Computed values

| compound | symmetry | system | functional | remark | result | experiment |
|---|---|---|---|---|---|---|
| Kr | Fm-3m | - | HSE06+D3 | - | average electron effective mass 0.52 m₀ | Kr (solid, Fm-3m): electron mass = 0.5 m_e (from Wannier series of methyl iodide impurity, impurity absorption spectra) |
| Mo5 Nb1 | Cmmm, orthorhombic | - | PBEsol | - | B$_{0}$ 263 GPa | - |
| ordered In$_{0.125}$Al$_{0.875}$As$_{0.875}$P$_{0.125}$ | Cm, monoclinic | at 8 GPa | r²SCAN | doubtful | average electron effective mass 0.31 m₀ | - |
| TaZrW2C4 | P2/m | - | PET-OMAD-S (machine-learned potential) | - | lowest Γ-point phonon frequency excluding acoustic modes (imaginary reported as negative) -123.2 cm^-1 | - |
| As1 Pd5 Pt1 | P4/mmm, tetragonal | +1.5% biaxial strain in the (001) plane | r²SCAN | - | cell parameter a 4.019 Å; unit-cell parameter c 6.884 Å; ρ 11.98 g/cc; ⟨d$_{NN}$⟩ 2.582 Å; minimum first-shell distance around As 2.487 Å; longest As bond length in the first coordination shell 2.487 Å | - |
| LiAgAl2Sn2Se8 | Imm2 | +1.5% uniaxial strain along [001] | HSE06 | - | calculated minimum direct energy gap 0.895 eV; median energy of optical transitions 5.347 eV | - |
| C26H16O2 | P21/c | +1% biaxial strain in the (010) plane | non-SCC DFTB+LJ (tight binding) | - | calculated minimum direct energy gap 2.495 eV | - |
| SnO2 | Pnma | on the lattice of PbO2 | PBEsol | - | calculated E$_{gap}$ 0.27 eV | unstrained SnO2 (P42/mnm): band gap = 3.54 eV |
| rock-salt tin monotelluride | - | - | r²SCAN | - | V/N 32.4 Å³/atom | volume = 31.55 Å³/atom (diffraction) |
| Co1 Ga2 Hf6 | P-62m, hexagonal | - | OFR2 | - | electronic DOS in a window of about ±0.2 eV centered on the Fermi energy 1.065 states/eV per atom | - |
| Mg2Cd2ZnSe5 | R3m | - | r²SCAN | - | calculated E$_{gap}$ 0.68 eV | - |
| cubic perovskite SrNbO$_{3}$ | Pm-3m, cubic | -1% biaxial strain in the (001) plane | r²SCAN | - | V/N 13.0 Å³/atom | unstrained SrNbO3 (Pnma): volume = 13.07 Å³/atom (diffraction) |
| Fe2 Mn1 Ni2 Pt1 | P4mm, tetragonal | +1% biaxial strain in the (001) plane | r²SCAN | doubtful | electronic DOS in a window of about ±0.4 eV centered on the Fermi energy 0.622 states/eV per atom; largest on-site spin moment 3.742 Bohr magnetons | - |
| chalcopyrite zinc silicon phosphide | I-42d, tetragonal | +1.6% biaxial strain in the (001) plane | LDA | - | m$_{h}$* (harmonic average over directions) 0.257 m₀ | unstrained ZnSiP2 (I-42d): hole mass = 0.4 m_e (300 K, Hall effect) |
| ordered BaPdSe$_{0.5}$S$_{1.5}$ | Pm, monoclinic | - | HSE12 | - | calculated E$_{gap}$ 1.66 eV | - |
| Rb2NbBr4I2 | I4/mmm | - | MS2 | doubtful: it includes the strain energy of another functional's geometry | formation energy per atom -1.31 eV atom⁻¹ | - |